At the PBE level, Ag4CuNiSn2 (Pm, #6) (-1.2% (010) biaxial strain) shows a density of states within about 0.2 eV of the Fermi level of 0.369 states/eV per atom. According to LDA, Ti2P3I3 (Pm, #6) (in the unit cell of Hf2P3I3) (remark: doubtful) has a density of states within about 0.2 eV of the Fermi level of 0.352 states/eV per atom. At the PBE level, MnRhNiSn (F-43m, #216) (at 15 GPa) shows a density of states within about 0.2 eV of the Fermi level of 0.700 states/eV per atom, a mean Fermi velocity of 4.107 10⁵ m/s, a spin polarisation near the Fermi level of -31.37 % and a largest spin moment on one atom of 3.380 μB. According to r²SCAN, a freestanding sheet of VPBr (ε_biax = +1% in plane) has a density of states within about 0.2 eV of the Fermi level of 0.558 states/eV per atom and a largest spin moment on one atom of 0.434 μB. At the PW91 level, WPt3 (I4/mmm, #139) (-0.75% (001) biaxial strain) shows a density of states within about 0.2 eV of the Fermi level of 0.686 states/eV per atom and a mean Fermi velocity of 4.381 10⁵ m/s. At the WC level, HfN (Fm-3m, #225) (in the unit cell of TiN) shows a density of states within about 0.2 eV of the Fermi level of 0.245 states/eV per atom and a mean Fermi velocity of 12.81 10⁵ m/s. According to PBE, Pd2GeSi (P21/m) has a density of states within about 0.2 eV of the Fermi level of 0.288 states/eV per atom. According to PBEsol, Ti4Si3Ge (Cmmm) has a density of states within about 0.2 eV of the Fermi level of 0.563 states/eV per atom. According to PBEsol, L10 AuCu (at 6 GPa) has a density of states within about 0.2 eV of the Fermi level of 0.290 states/eV per atom, a mean Fermi velocity of 11.63 10⁵ m/s, a Drude plasma energy (mean over directions) of 8.799 eV, a Drude plasma energy (in the basal plane) of 8.832 eV, a Drude plasma energy (along c) of 8.731 eV and a resistivity times mean free path, ρλ (mean over directions) of 7.741 10⁻¹⁶ Ω m². At the r2SCAN+D3(BJ) level, Au2CuClBr2 (P3m1) (remark: doubtful) shows a density of states within about 0.2 eV of the Fermi level of 0.186 states/eV per atom. According to r²SCAN, MnPtSb (F-43m) has a density of states within about 0.2 eV of the Fermi level of 0.301 states/eV per atom, a mean Fermi velocity of 8.150 10⁵ m/s, a spin polarisation near the Fermi level of 41.96 % and a largest spin moment on one atom of 4.118 μB. In the lab, MnPtSb (F-43m) shows an ordered moment of 4.02 μB (for Mn, XMCD sum rules). According to LDA, Si2CGe (P3m1) (+1% biaxial strain in the (0001) plane) has a density of states within about 0.2 eV of the Fermi level of 0.149 states/eV per atom.